Formula  Symmetry  Case  expt.  Method  Remark  Result
orthorhombic Ti4MoAl  Cmmm, orthorhombic  -  -  r²SCAN  -  D_calc 5.34 g/cm3; cohesive energy 4.86 eV per atom; D(EF) 0.812 per eV per atom
trigonal CuBe4CoO6  P-3m1, trigonal  temperature: 300, grain: 1000  -  r2SCAN+U  -  lattice thermal conductivity along the most conductive direction at 300 K (BTE, r2SCAN+U) 165.26 W/(m K); κl,avg (300 K, isotopically pure, BTE, r²SCAN+U) 128.37 W/(m K); four-phonon scattering fraction for heat-carrying modes at 300 K from the Boltzmann transport equation with r2SCAN+U 4.3 %; Λ50 (r2SCAN+U phonon BTE, 300 K) 74.3 nm; r2SCAN+U phonon thermal conductivity in the a direction at 300 K from Boltzmann transport theory 165.26 W/(m K); κ_lat,b (300 K, BTE, r²SCAN+U) 165.26 W/(m K)
Y3AlSi5  P-62m  -  -  GGA-PBEsol  -  shear modulus μ 28 GPa; Young's modulus of elasticity 77 GPa
orthorhombic HfSn2SeS3  Pnma, orthorhombic  -  -  r2SCAN+rVV10  -  shear modulus μ 22 GPa; Young's modulus of elasticity 55 GPa
orthorhombic CsCuO  Cmce, orthorhombic  -  -  r2SCAN+U  -  shear modulus μ 6 GPa; Young's modulus of elasticity 17 GPa
rhombohedral Sr2BeAl  R3m, rhombohedral  spin-orbit: if heavy  -  r²SCAN  -  electrical resistivity of a square nanowire 8 nm wide at 300 K (r2SCAN, with any SOC correction) 44.3 μΩ·cm
MgGeTeO6  P312  -  -  r²SCAN  -  computed Eg^dir 3.66 eV
L10 PtHg  -  (201) surface  -  GGA-PBEsol  -  surface energy σ 1.06 J m-2
Ag3Sn5P6  I-43m  temperature: 600, bands: hse06, carriers: holes, doping: 19  -  strained cells' levels (r2SCAN, without spin-orbit coupling)  -  hole deformation potential 2.8 eV
rhombohedral Ca2BN2Cl  R-3m, rhombohedral  -  Ca2BN2Cl (Pnma): volume 16.94 Å³/atom (diffraction)  a learned potential, on a structure that the potential relaxed and DFT didn't  -  V_MLIP (MLIP-relaxed geometry, not DFT-relaxed) 17.42 Å^3/atom; MLIP formation energy (MLIP-relaxed structure, no DFT relaxation) -1.692 eV per atom; ΔE_MLIP vs. competing phases (MLIP-relaxed, not DFT-relaxed) 10 meV per atom
tetragonal LiHf3N4  I4/mmm, tetragonal  -  -  r²SCAN  -  photon-energy span of the optically clear window above the lowest-lying plasmon mode 0.46 eV; width of the spectral range with hyperbolic behavior 0.26 eV; chroma C* 23; L* 42; colour coordinate a* 10; colour coordinate b* -21
tetragonal CuHg3O4  P-4, tetragonal  -  -  r2SCAN+U  -  shear modulus μ 17 GPa; Young's modulus of elasticity 46 GPa
rhombohedral Ba3Ir2O9  R3m, rhombohedral  (10-11) surface  -  r²SCAN  may be polar  surface energy σ 0.68 J m-2
cubic BeIn6As4Se4  F-43m, cubic  -  -  r2SCAN+rVV10  -  ΔEf -0.53 eV per atom
TiC4  R-3m  -  -  r2SCAN with the coupling to phonons  -  linear specific heat coefficient at the r2SCAN level 2.73 mJ/(mol K²)
triclinic Hg2CoMoO6  P1, triclinic  -  -  r2SCAN+U  -  maximum on-site magnetic moment 2.56 μB; net magnetization 0.00 T; energy advantage of parallel spin alignment over the best alternative arrangement -1 meV per magnetic atom
cubic Ca2NiCuH6  Fm-3m, cubic  -  -  r²SCAN  -  shear modulus μ 53 GPa; Young's modulus of elasticity 134 GPa
Lu6Cr3Th11O40  P-42m  temperature: 300  -  r²SCAN  -  directionally averaged lattice thermal conductivity κl at 300 K for a monoisotopic composition (Peierls–Boltzmann equation, r2SCAN) 6.39 W/(m K); Γ_4ph/Γ_total of heat-carrying phonons at 300 K (r2SCAN, BTE) 7.3 %; r2SCAN BTE mean free path Λ50 at 50% thermal conductivity accumulation at 300 K 24.2 nm
rhombohedral SnSiF6  R-3m, rhombohedral  (12-32) surface  -  r2SCAN+rVV10  perhaps lowered by a distortion  surface energy σ 0.41 J m-2
trigonal La2BiFe3O9  P3c1, trigonal  -  -  r2SCAN+U  -  bulk modulus 155 GPa
trigonal PdPt2Ga6  P-3m1, trigonal  -  -  r²SCAN  -  width of the spectral range with hyperbolic behavior 0.00 eV; chroma C* 27; L* 87; colour coordinate a* 0.00; colour coordinate b* 27; minimum plasma frequency over polarization directions 7.58 eV
triclinic AgMgBe2AlTe5  P1, triclinic  -  -  ensemble Monte Carlo (on r2SCAN's valleys corrected by HSE06)  -  electron drift velocity under an applied field of 100 kV/cm 0.76 10⁷ cm/s
tetragonal Ba6SrNi2O9  I4mm, tetragonal  -  -  PBEsol+U, on the structure from r2SCAN+U  -  ε∞ 4.44
Li2CaSi4S4  P-3m1  (0001) surface  -  r²SCAN  -  surface energy σ 0.17 J m-2